Simulation summary

crystal	symmetry	case	theory	remark	result	experimental value
orthorhombic NbO6Pb2Ti	Pmm2	-	MACE-MPA-0 (machine-learned potential)	-	lowest optical phonon at the zone centre (negative if imaginary) 34.28 cm⁻¹	-
hexagonal C2GeSi3	P63mc	-	PET-OMat-S (machine-learned potential)	-	bulk modulus 136 GPa	-
B1 lanthanum antimonide	-	biaxial ε∥ = +1.5%, (001) plane	r²SCAN	without LO-TO splitting	top optical phonon 123 cm-1	-
trigonal AlBGaN3	P3m1	-	AM05	-	volume 9.2 Å³/atom	-
rhombohedral MgNiO6Ti2	R3	-	PBEsol	doubtful	hole mass (harmonic mean over directions) 4.798 m_e	-
FeBO3	R-3c	on the lattice of ScBO3	PBEsol	-	lowest optical phonon at the zone centre (negative if imaginary) -50.80 cm⁻¹	-
CoPtNi2Si4	Pm	+1.6% uniaxial strain along [100], other dimensions held	PBEsol	-	density of states within about 0.2 eV of the Fermi level 0.281 states/eV per atom; energy relative to the unstrained cell 2.901 meV/atom; uniaxial stress, positive in tension 4.494 GPa	-
monoclinic AgCuN2O4	Cm	-	PBE	-	volume 16.3 Å³/atom	-
tetragonal Al2As3In	I-4m2	-	PBE0@PBE	-	calculated band gap 2.41 eV	-
Pb2TiSnO6	P4/mmm	-	PBEsol	-	volume 12.8 Å³/atom	-
cubic MgO4Ti2	-	at 10 gigapascals	GFN1-xTB (tight binding)	-	density of states within about 0.4 eV of the Fermi level 0.862 states/eV per atom	-
La2MoSbS2	P-4m2	-	MACE-MPA-0 (machine-learned potential)	-	energy of formation -1.15 eV/atom	-
monoclinic GeInSb3SnTe8	Pm	-	HSE06	-	calculated band gap 0.00 eV	-
SrHgPBr	Pmm2	+2% uniaxial strain along [010]	PBE+D3(BJ)	without LO-TO splitting	top optical phonon 335 cm-1	-
β-silicon nitride	P63/m	-2.25% (10-10) biaxial strain, out-of-plane dimension fixed	HSE06@PBE	-	calculated band gap 6.09 eV	unstrained Si3N4 (amorphous): band gap 5.0 eV (approximate value)
Cl8FeLi6 Suzuki phase	-	-	PBE	-	volume 18.3 Å³/atom	-
orthorhombic MoW	Amm2	-	LDA	-	density of states within about 0.2 eV of the Fermi level 0.543 states/eV per atom	-
hexagonal SSeV	P-6m2	biaxial ε∥ = -1%, (0001) plane	LDA (VWN)	-	net moment 0.00 μB/atom	-
tetragonal Al2BaCa3Nb2O12	I4mm	lattice fixed to that of BaSr3Al2Nb2O12	r²SCAN	-	calculated band gap 1.40 eV	-
hexagonal silicon carbide (SiC)	P-6m2	-	LDA	-	volume 10.6 Å³/atom	SiC (R3m): volume 10.35 Å³/atom (diffraction)
Na6AsBi	P-6m2	-	r²SCAN+D3(BJ)	doubtful: it includes the strain energy of another functional's geometry	energy of formation -0.52 eV/atom	-
rhombohedral zinc germanium nitride (ZnGeN2)	R3m	shear strain of +2.25% between the [11-20] and [1-100] directions	revPBE+D3(BJ)	-	lowest optical phonon at the zone centre (negative if imaginary) 116.9 cm⁻¹	-
OsPAs	Pmn21	at 8 GPa	PBE	-	calculated smallest direct gap 1.079 eV	-
monoclinic Na4NiO16V7	Pm	-	r²SCAN	-	largest spin moment on one atom 1.750 μB	-